Within DFT (PBEsol), Pd9Cd2In [P-3m1, No. 164] is found to have an aggregate compressional wave velocity VP of 4.379 km s⁻¹, a transverse sound velocity vt of the polycrystalline aggregate of 1.841 km s⁻¹ and a Debye temperature ΘD from the average sound velocity of 248.5 K.
Within DFT (PBEsol), TaTiGe [Fmmm, No. 69] is found to have an aggregate compressional wave velocity VP of 5.627 km s⁻¹, a transverse sound velocity vt of the polycrystalline aggregate of 3.295 km s⁻¹ and a Debye temperature ΘD from the average sound velocity of 430.2 K.
Ga2Al2In3P7 [Imm2, No. 44] was studied in PET-OMat-S (machine-learned potential), where its aggregate compressional wave velocity VP equals 5.612 km s⁻¹, its transverse sound velocity vt of the polycrystalline aggregate equals 3.181 km s⁻¹ and its Debye temperature ΘD from the average sound velocity equals 370.0 K.
Within PET-OMAD-S (machine-learned potential), half-Heusler ScPdBi [F-43m] is found to have an aggregate compressional wave velocity VP of 4.021 km s⁻¹, a transverse sound velocity vt of the polycrystalline aggregate of 2.126 km s⁻¹ and a Debye temperature ΘD from the average sound velocity of 252.3 K.
ordered W0.5Mo0.5Al [Pm, No. 6] was studied in DFT (PBEsol), where its aggregate compressional wave velocity VP equals 5.807 km s⁻¹, its transverse sound velocity vt of the polycrystalline aggregate equals 3.064 km s⁻¹ and its Debye temperature ΘD from the average sound velocity equals 413.8 K.
Within DFT (PBEsol), PdPt5Cu2 [I4/mmm, No. 139] is found to have an aggregate compressional wave velocity VP of 4.384 km s⁻¹, a transverse sound velocity vt of the polycrystalline aggregate of 2.013 km s⁻¹ and a Debye temperature ΘD from the average sound velocity of 279.8 K.
A15 Nb3Ir was studied in PET-OMAD-S (machine-learned potential), where its aggregate compressional wave velocity VP equals 5.227 km s⁻¹, its transverse sound velocity vt of the polycrystalline aggregate equals 2.700 km s⁻¹ and its Debye temperature ΘD from the average sound velocity equals 352.0 K. In the lab, it shows a Debye temperature of 377 K (calorimetric, specific heat).
PtGeTe [Pmn21, No. 31] was studied in DFT (PBEsol), where its aggregate compressional wave velocity VP equals 4.300 km s⁻¹, its transverse sound velocity vt of the polycrystalline aggregate equals 2.301 km s⁻¹ and its Debye temperature ΘD from the average sound velocity equals 276.2 K.
Within PBEsol+U, Cu2AlGaTe4 [I-4, No. 82] is found to have an aggregate compressional wave velocity VP of 3.984 km s⁻¹, a transverse sound velocity vt of the polycrystalline aggregate of 2.133 km s⁻¹ and a Debye temperature ΘD from the average sound velocity of 236.4 K.
Within r2SCAN meta-GGA, Sc3BSn [Pm-3m, No. 221] is found to have an aggregate compressional wave velocity VP of 6.555 km s⁻¹, a transverse sound velocity vt of the polycrystalline aggregate of 4.139 km s⁻¹ and a Debye temperature ΘD from the average sound velocity of 498.2 K.
Within SevenNet-0 (machine-learned potential), CsLiSO4 [F-43m, No. 216] is found to have an aggregate compressional wave velocity VP of 4.252 km s⁻¹, a transverse sound velocity vt of the polycrystalline aggregate of 2.191 km s⁻¹ and a Debye temperature ΘD from the average sound velocity of 280.2 K.
Within PET-MAD-S 1.6 (machine-learned potential), Mg7Ga [Fm-3m, No. 225] is found to have an aggregate compressional wave velocity VP of 5.246 km s⁻¹, a transverse sound velocity vt of the polycrystalline aggregate of 2.836 km s⁻¹ and a Debye temperature ΘD from the average sound velocity of 337.6 K.
Hf2AlSi2 [Immm, No. 71] was studied in DFT (PBEsol), where its aggregate compressional wave velocity VP equals 5.430 km s⁻¹, its transverse sound velocity vt of the polycrystalline aggregate equals 3.122 km s⁻¹ and its Debye temperature ΘD from the average sound velocity equals 406.3 K.
Ba2HfZrN4 [I-4, No. 82] was studied in DFT (PBEsol), where its aggregate compressional wave velocity VP equals 4.358 km s⁻¹, its transverse sound velocity vt of the polycrystalline aggregate equals 2.094 km s⁻¹ and its Debye temperature ΘD from the average sound velocity equals 263.9 K.
Ti2GeSi2 [Immm] was studied in DFT (PBEsol), where its aggregate compressional wave velocity VP equals 7.191 km s⁻¹, its transverse sound velocity vt of the polycrystalline aggregate equals 4.291 km s⁻¹ and its Debye temperature ΘD from the average sound velocity equals 572.2 K.
Ti2VC3 [Immm, No. 71] was studied in DFT (PBEsol), where its aggregate compressional wave velocity VP equals 10.31 km s⁻¹, its transverse sound velocity vt of the polycrystalline aggregate equals 6.270 km s⁻¹ and its Debye temperature ΘD from the average sound velocity equals 975.0 K.
ZnYScAl [F-43m, No. 216] was studied in SevenNet-0 (machine-learned potential), where its aggregate compressional wave velocity VP equals 4.542 km s⁻¹, its transverse sound velocity vt of the polycrystalline aggregate equals 1.988 km s⁻¹ and its Debye temperature ΘD from the average sound velocity equals 241.1 K.
Within BEEF-vdW, BaCaY4O8 [F-43m, No. 216] is found to have an aggregate compressional wave velocity VP of 5.815 km s⁻¹, a transverse sound velocity vt of the polycrystalline aggregate of 2.897 km s⁻¹ and a Debye temperature ΘD from the average sound velocity of 375.0 K.
Within PET-OMat-S (machine-learned potential), MgVFe4 [F-43m] is found to have an aggregate compressional wave velocity VP of 5.575 km s⁻¹, a transverse sound velocity vt of the polycrystalline aggregate of 3.516 km s⁻¹ and a Debye temperature ΘD from the average sound velocity of 493.8 K.
Within DFT-LDA, MgPt6Cu [Fm-3m] is found to have an aggregate compressional wave velocity VP of 4.532 km s⁻¹, a transverse sound velocity vt of the polycrystalline aggregate of 2.241 km s⁻¹ and a Debye temperature ΘD from the average sound velocity of 308.2 K.
Within DFT (PBEsol), Ba2Mg2Al5Ga [C222, No. 21] (remark: doubtful: it relaxed to a cell whose proportions differ from the given one's by over 8%) is found to have an aggregate compressional wave velocity VP of 5.025 km s⁻¹, a transverse sound velocity vt of the polycrystalline aggregate of 3.015 km s⁻¹ and a Debye temperature ΘD from the average sound velocity of 343.2 K.
Within PET-OMat-S (machine-learned potential), KNaCdSn [F-43m, No. 216] is found to have an aggregate compressional wave velocity VP of 2.630 km s⁻¹, a transverse sound velocity vt of the polycrystalline aggregate of 1.277 km s⁻¹ and a Debye temperature ΘD from the average sound velocity of 140.1 K.
Within HSE03, Be2SnGeP2As2 [C2, No. 5] is found to have an aggregate compressional wave velocity VP of 5.899 km s⁻¹, a transverse sound velocity vt of the polycrystalline aggregate of 3.578 km s⁻¹ and a Debye temperature ΘD from the average sound velocity of 435.4 K.
CaTlSbBr5Cl [P1] was studied in DFT (PBEsol), where its aggregate compressional wave velocity VP equals 2.277 km s⁻¹, its transverse sound velocity vt of the polycrystalline aggregate equals 1.106 km s⁻¹ and its Debye temperature ΘD from the average sound velocity equals 113.0 K.
Within r2SCAN meta-GGA, NbW3 [P4/mmm, No. 123] is found to have an aggregate compressional wave velocity VP of 5.245 km s⁻¹, a transverse sound velocity vt of the polycrystalline aggregate of 2.770 km s⁻¹ and a Debye temperature ΘD from the average sound velocity of 363.1 K.
Within DFT (PBEsol), MgZn3TeS2Se [Amm2, No. 38] is found to have an aggregate compressional wave velocity VP of 4.504 km s⁻¹, a transverse sound velocity vt of the polycrystalline aggregate of 2.322 km s⁻¹ and a Debye temperature ΘD from the average sound velocity of 272.6 K.
Within MACE-MPA-0 (machine-learned potential), ordered Ba0.5Sr0.5Ga2 [F-43m, No. 216] is found to have an aggregate compressional wave velocity VP of 3.389 km s⁻¹, a transverse sound velocity vt of the polycrystalline aggregate of 2.033 km s⁻¹ and a Debye temperature ΘD from the average sound velocity of 230.6 K.
ZnTiF6 [Fm-3m] was studied in PET-MAD-S 1.6 (machine-learned potential), where its aggregate compressional wave velocity VP equals 6.499 km s⁻¹, its transverse sound velocity vt of the polycrystalline aggregate equals 3.321 km s⁻¹ and its Debye temperature ΘD from the average sound velocity equals 453.5 K.
SrCaAgSb [F-43m] was studied in DFT (PBEsol), where its aggregate compressional wave velocity VP equals 3.759 km s⁻¹, its transverse sound velocity vt of the polycrystalline aggregate equals 2.181 km s⁻¹ and its Debye temperature ΘD from the average sound velocity equals 237.7 K.
Within DFT (PBEsol), SiTeS [I212121, No. 24] is found to have an aggregate compressional wave velocity VP of 3.312 km s⁻¹, a transverse sound velocity vt of the polycrystalline aggregate of 1.983 km s⁻¹ and a Debye temperature ΘD from the average sound velocity of 216.9 K.
Within DFT (PBEsol), Hf3Zn [Pm-3m, No. 221] is found to have an aggregate compressional wave velocity VP of 3.818 km s⁻¹, a transverse sound velocity vt of the polycrystalline aggregate of 2.103 km s⁻¹ and a Debye temperature ΘD from the average sound velocity of 260.7 K.
Mo5WPt2 [C2/m] was studied in DFT (PBEsol), where its aggregate compressional wave velocity VP equals 5.496 km s⁻¹, its transverse sound velocity vt of the polycrystalline aggregate equals 2.785 km s⁻¹ and its Debye temperature ΘD from the average sound velocity equals 374.3 K.